TiCu3Cs2F12 in P2_1/c, #14; r²SCAN (remark: without LO-TO splitting); highest phonon wavenumber at q = 0 (without LO–TO splitting) 610 cm⁻¹
CoTa4P in P4/mcc, #124; r²SCAN (remark: without LO-TO splitting); highest phonon wavenumber at q = 0 (without LO–TO splitting) 367 cm⁻¹
PtCuF6 in P-1, #2; r²SCAN (remark: without LO-TO splitting); highest phonon wavenumber at q = 0 (without LO–TO splitting) 627 cm⁻¹
NaBS2O8 in P2/c, #13; r²SCAN (remark: without LO-TO splitting); highest phonon wavenumber at q = 0 (without LO–TO splitting) 1355 cm⁻¹
PrK2Br5 in Pnma, #62; r2SCAN+rVV10 (remark: without LO-TO splitting); highest phonon wavenumber at q = 0 (without LO–TO splitting) 180 cm⁻¹
monoclinic LiBO2; r²SCAN (remark: without LO-TO splitting); highest phonon wavenumber at q = 0 (without LO–TO splitting) 1491 cm⁻¹
TiMnS4 in P2/m, #10; r2SCAN+rVV10 (remark: has imaginary modes; without LO-TO splitting); highest phonon wavenumber at q = 0 (without LO–TO splitting) 380 cm⁻¹
MnC10O2N8H8 in P-1, #2; r2SCAN+rVV10 (remark: without LO-TO splitting); highest phonon wavenumber at q = 0 (without LO–TO splitting) 3209 cm⁻¹
SnCu2CaS4 in I-42m, #121; r²SCAN (remark: without LO-TO splitting); highest phonon wavenumber at q = 0 (without LO–TO splitting) 356 cm⁻¹
CuLaSrTeSe2 in Cmcm, #63; r2SCAN+rVV10 (remark: has imaginary modes; without LO-TO splitting); highest phonon wavenumber at q = 0 (without LO–TO splitting) 188 cm⁻¹
Ir3Ca5O12 in P-62m, #189; r²SCAN (remark: without LO-TO splitting); highest phonon wavenumber at q = 0 (without LO–TO splitting) 671 cm⁻¹; vs experiment: highest zone-centre phonon = 657.3 cm⁻¹ (single crystal, 295 K, polarised Raman scattering)
Gd3ONTe2 in Pnma, #62; r²SCAN (remark: without LO-TO splitting); highest phonon wavenumber at q = 0 (without LO–TO splitting) 600 cm⁻¹